First-principles data

| crystal | space group | system | lab value | functional | remark | result |
|---|---|---|---|---|---|---|
| Sr2GaSbP | P21/m, monoclinic | (010) facet, t_film = 4.4 Å | - | r2SCAN+SOC | - | ionization energy 3.54 eV |
| ordered AgCdGaTe0.5Se2.5 | P1, triclinic | - | - | HSE06 | - | volume 27.4 Å³/atom |
| Ca2CuO3 | Immm | - | volume 12.56 Å³/atom (diffraction) | SevenNet-0 (machine-learned potential) | - | volume 12.8 Å³/atom |
| TeSe2 | R-3m, rhombohedral | sheet, layer count 5 | - | rVV10 | - | cleavage energy 0.43 J/m2 |
| FrZnAs | P63/mmc, hexagonal | Zn-site In (InZn), 1 out of 8 | - | BLYP | doubtful | net spin moment of the cell 0.112 μB; largest spin moment on one atom 0.014 μB |
| SiBiTe3 | P-31m | - | - | HSE06+D3 | - | lattice constant a 7.276 Å; lattice constant c 7.384 Å; density 6.080 g/cm³; mean distance to the nearest neighbour 2.599 Å; mean spacing of the layers 7.384 Å |
| ordered Sn0.25Ge0.5Si0.25O2 | P2/m, monoclinic | - | - | vdW-DF3-opt1 | doubtful: the cell and its end members may not have kept one structure | energy of mixing from Ge3SiO8 and Sn3SiO8 in the P2/m structure 32.72 meV/atom |
| WC-type molybdenum mononitride | - | N-site Br (BrN), 12.5% Br substitution | - | r2SCAN | - | density of states within about 0.4 eV of the Fermi level 0.395 states/eV per atom |
| MoNiCu2 | P4mm, tetragonal | (110) facet, t_film = 7.3 Å | - | PBEsol | - | surface energy 2.40 J/m2 |
| H4MnO2Br2 | C2/m, monoclinic | - | - | r2SCAN | not the ground state | calculated widest gap near the Fermi level 2.979 eV; calculated gap between filled and empty levels 2.979 eV |
| Y2CoAl | P4/mmm, tetragonal | Al-site Ge (GeAl), 1 out of 8 | - | HSE06 | - | substitution energy -0.69 eV |
| Ti6MoCo5 | Immm | (001) surface, 12.6 Å film | - | r2SCAN | doubtful | work function 4.28 eV |
| Zr3Sb4 | I4/mmm, tetragonal | Sb-site Si (SiSb) (next to 4 Sb and 6 Zr), 25% Si substitution | - | r2SCAN | - | lattice constant a 3.777 Å; lattice constant c 21.77 Å; mean distance from the doped site to its 10 nearest neighbours 3.073 Å; change in volume per atom -6.918 % |
| Ta2S | - | Ta-site vanadium (13-fold site) in a sheet, 6.25% V substitution | - | r2SCAN | doubtful: the cells may be in different spin or electronic states, so their differences needn't come from the stated change | height between the outermost atoms 6.928 Å; mean distance from the doped site to its 13 nearest neighbours 2.906 Å; change in area per atom -0.795 % |
| Y2IrSi | C2, monoclinic | Ir-site Ag (AgIr), 1 out of 7 | - | LDA | - | density of states within about 0.4 eV of the Fermi level 0.770 states/eV per atom |
| Zr3SSe5 | P31m, trigonal | sheet, layer count 2 | - | HSE06+D3 | - | calculated smallest direct gap 1.957 eV |
| HfPt3Se8 | C2/m | sheet, 2 layers | - | HSE06+D3 | - | electron affinity 4.64 eV |
| ScZr3In3 | P63/m, hexagonal | - | - | PET-MAD-S 1.6 (machine-learned potential) | - | lowest optical phonon at the zone centre (negative if imaginary) 63.37 cm⁻¹ |
| La2Pd3InSi4 | P-4m2, tetragonal | neutral In on the Si site (InSi) (site 2 of 3), 30 atoms/cell | - | r2SCAN | - | mean outward shift of the defect site's first shell of neighbours 0.160 Å; largest shift of a host atom 0.160 Å |
| α-quartz germanium oxide | - | Ge-site Fe (FeGe), 1 out of 9 | - | HSE06 | doubtful: two programs disagree under PBEsol | substitution energy 2.43 eV |
| ordered Ge1.5Si3.5C | P3m1, trigonal | Ge-site In (InGe) (next to 1 Ge and 3 Si), 1 out of 12 | - | r2SCAN+SOC | - | density of states within about 0.4 eV of the Fermi level 0.108 states/eV per atom |
| orthorhombic beryllium silicon nitride | - | (100) facet, t_film = 5.0 Å | - | HSE06 | - | calculated smallest direct gap 4.264 eV |
| MnAg3Se4 | I-42m, tetragonal | (100) facet, t_film = 14.6 Å | - | AM05 | - | net moment 0.27 μB/atom |
| Cd2ZnSeTe2 | Cmc21, orthorhombic | (100) facet, t_film = 6.6 Å | - | LDA | - | electron affinity 4.10 eV |